DFT results

According to MACE-MPA-0 (machine-learned potential), CdZn$_{3}$Se$_{4}$ (space group #6) has a mean atomic volume of 25 Å3/atom.
According to DFT-PBE, Ge2Si (space group P3m1) (+1.5% uniaxial strain along [11-20]) (remark: doubtful) has a CBM effective mass of 0.29 m_0.
According to PET-OMat-S (machine-learned potential), In$_{2}$Ga$_{4}$Sb$_{3}$As$_{3}$ (space group #156) has an E$_{f}$ of -0.2 eV per atom.
At the optB88-vdW level, FeSe (space group #129) (uniaxial strain ε = +1.5% along [110]) (remark: doubtful) shows a mean atomic volume of 18 Å3/atom. In the lab, unstrained FeSe (P4/nmm) shows a volume of 19.65 Å³/atom (293 K, diffraction).
According to DFT-PBE, ScAu$_{2}$FeO$_{4}$ (space group #12) (biaxially strained by +0.5% in the (001) plane) has a mean atomic volume of 14 Å3/atom.
At the MACE-MPA-0 (machine-learned potential) level, Fe4GeSi3 (space group R3) shows a minimum optical phonon frequency ω$_{min}$ at the Γ point (imaginary modes negative) of 155.7 cm-1.
At the SevenNet-0 (machine-learned potential) level, hexagonal MoP shows a bulk modulus B$_{0}$ of 234 GPa. Experiment gives it a bulk modulus of 213 GPa (WC-type hexagonal, powder, 300 K, high-pressure synchrotron XRD).
At the DFT-PBEsol level, KBe$_{2}$BO$_{3}$F$_{2}$ (space group #155) (geometry optimized from trigonal R32) shows a lattice parameter along the a axis of 4.424 Å, a unit-cell parameter c of 18.73 Å, a crystallographic density D$_{x}$ of 2.416 g cm⁻³, an average nearest-neighbor distance ⟨d$_{NN}$⟩ of 1.593 Å and a minimum distance from Be to any other atom of 1.526 Å. Experimentally, KBe2BO3F2 (R32) has a = 4.429 Å (R32 layered structure, 300 K, synchrotron powder XRD) and a density of 2.41 g/cm³ (single crystal).
At the r²SCAN+SOC level, NbW (space group #221) (at 12 GPa) shows a computed electronic band gap of 0.0 eV.
According to PET-OMat-S (machine-learned potential), WPt (space group #129) has a bulk modulus B$_{0}$ of 252 GPa.
According to DFT-PBE, Mo$_{3}$InSe$_{3}$ (space group #176) (+3% strain along the [11$\bar{2}$0] axis, no transverse cell relaxation) has an average nearest-neighbor distance ⟨d$_{NN}$⟩ of 2.748 Å, a shortest Se–neighbor distance in the first coordination shell of 2.627 Å and a maximum distance from Se to its first-shell neighbors of 2.714 Å.
According to PET-MAD-S 1.6 (machine-learned potential), PtNiSi$_{2}$ (space group #31) (biaxially strained by -2% in the (001) plane) has a mean atomic volume of 13 Å3/atom.
According to DFT-PBEsol, Fe2Co3Cu3 (space group P4mm) has a lattice parameter along the a axis of 3.556 Å, a unit-cell parameter c of 6.944 Å, a crystallographic density D$_{x}$ of 9.063 g cm⁻³ and an average nearest-neighbor distance ⟨d$_{NN}$⟩ of 2.442 Å.
According to optB86b-vdW, perovskite-type Mn$_{4}$C (biaxially strained by -3% in the (111) plane) (remark: doubtful) has a computed electronic band gap of 0.0 eV.
According to DFT (LDA), Mg$_{2}$ZrTiO$_{6}$ (space group #107) (remark: doubtful: it includes the strain energy of another functional's geometry) has an E$_{f}$ of -3.0 eV per atom.
At the DFT-PBEsol level, InGaAl4N6 (space group P3m1, #156) shows a CBM effective mass of 0.29 m_0.
At the DFT-PBE level, HfTi$_{3}$Si$_{4}$ (space group #6) (remark: doubtful: it includes the strain energy of another functional's geometry) shows an E$_{f}$ of -0.8 eV per atom.
At the PBE+D3(BJ) level, S (space group Pm-3m) (remark: doubtful) shows a ⟨v$_{F}$⟩ of 15.06 10⁵ m/s.
According to DFT-PBEsol, MoNbN$_{2}$ (space group #156) (at 10 GPa) has a mean atomic volume of 11 Å3/atom.
According to DFT-PBE, ScRu (space group #221) (cell parameters taken from TiRu) has an electronic DOS in a window of about ±0.2 eV centered on the Fermi energy of 0.682 states/eV per atom and a ⟨v$_{F}$⟩ of 6.402 10⁵ m/s.
According to DFT-PBEsol, AuAgIn (space group #194) has a mean atomic volume of 18 Å3/atom.
According to hybrid DFT (HSE06), a sheet of HfO2 has a valence band maximum below the vacuum level of 9.0 eV.
At the DFT-PBE level, Sr$_{2}$HfSnO$_{6}$ (space group #123) (at 4 GPa) shows a mean atomic volume of 14 Å3/atom.
According to MACE-MPA-0 (machine-learned potential), BP (space group #216) (cell parameters taken from BAs) has a Voigt–Reuss–Hill shear modulus of 76.72 GPa, a VRH-averaged elastic modulus E of 181.1 GPa, an elastic stiffness c11 of 171.4 GPa, an elastic stiffness c12 of 55.83 GPa, an elastic stiffness c44 of 92.72 GPa and an isotropic Poisson ratio (VRH) of 0.180. In experiments on unstrained BP (F-43m), the shear modulus is 136 GPa, the Young's modulus is 324 GPa, the C12 is 100 GPa (293 K), the C44 is 160 GPa (293 K) and the Poisson's ratio is 0.19. In experiments on unstrained BP (cubic, F-43m), the C11 is 315 GPa (single crystal, 298 K).
At the revTPSS level, Ti (space group #225) shows a mean atomic volume of 17 Å3/atom. In experiments on Ti (P63/mmc), the volume is 17.66 Å³/atom (diffraction).
At the DFT-PBEsol level, InCuO (space group P4322) shows an elastic stiffness c44 of 7.91 GPa, an isotropic Poisson ratio (VRH) of 0.469, a polycrystalline longitudinal elastic wave velocity v$_{l}$ of 2.969 km s⁻¹, a polycrystalline shear wave velocity of 0.714 km s⁻¹ and a Debye temperature (elastic) of 92.97 K.
According to r²SCAN+rVV10, Pb$_{2}$Pd (space group #139) has an electronic DOS in a window of about ±0.2 eV centered on the Fermi energy of 0.580 states/eV per atom and a ⟨v$_{F}$⟩ of 7.898 10⁵ m/s.
At the MACE-MPA-0 (machine-learned potential) level, Ge$_{2}$Si$_{3}$O$_{10}$ (space group #5) shows an E$_{f}$ of -2.5 eV per atom.
At the LAK level, wurtzite CdSe (space group P63mc) shows an E − E$_{ZB}$ of 0.55 meV atom⁻¹.
According to GW (G₀W₀@PBE), rock-salt LiCl (space group Fm-3m) (at 3 GPa) has a computed smallest valence-to-conduction band gap at the same k-point of 9.544 eV. Measurements on LiCl (NaCl structure, Fm-3m) at ambient pressure find a band gap of 9.5 eV (approximate value).
At the DFT-PBE level, Sn$_{4}$SeTe$_{3}$ (space group #123) (under biaxial strain of -4.5% in the (001) plane, other dimensions fixed) shows an E$_{strain}$ of 57.07 meV atom⁻¹ and a mean biaxial stress (tension positive) of -7.232 GPa.
At the DFT-PBEsol level, ScGaAl2N4 (space group P3m1) (+0.75% biaxial strain in the (0001) plane) shows a relative change in the (0001) interplanar spacing of -0.561 %.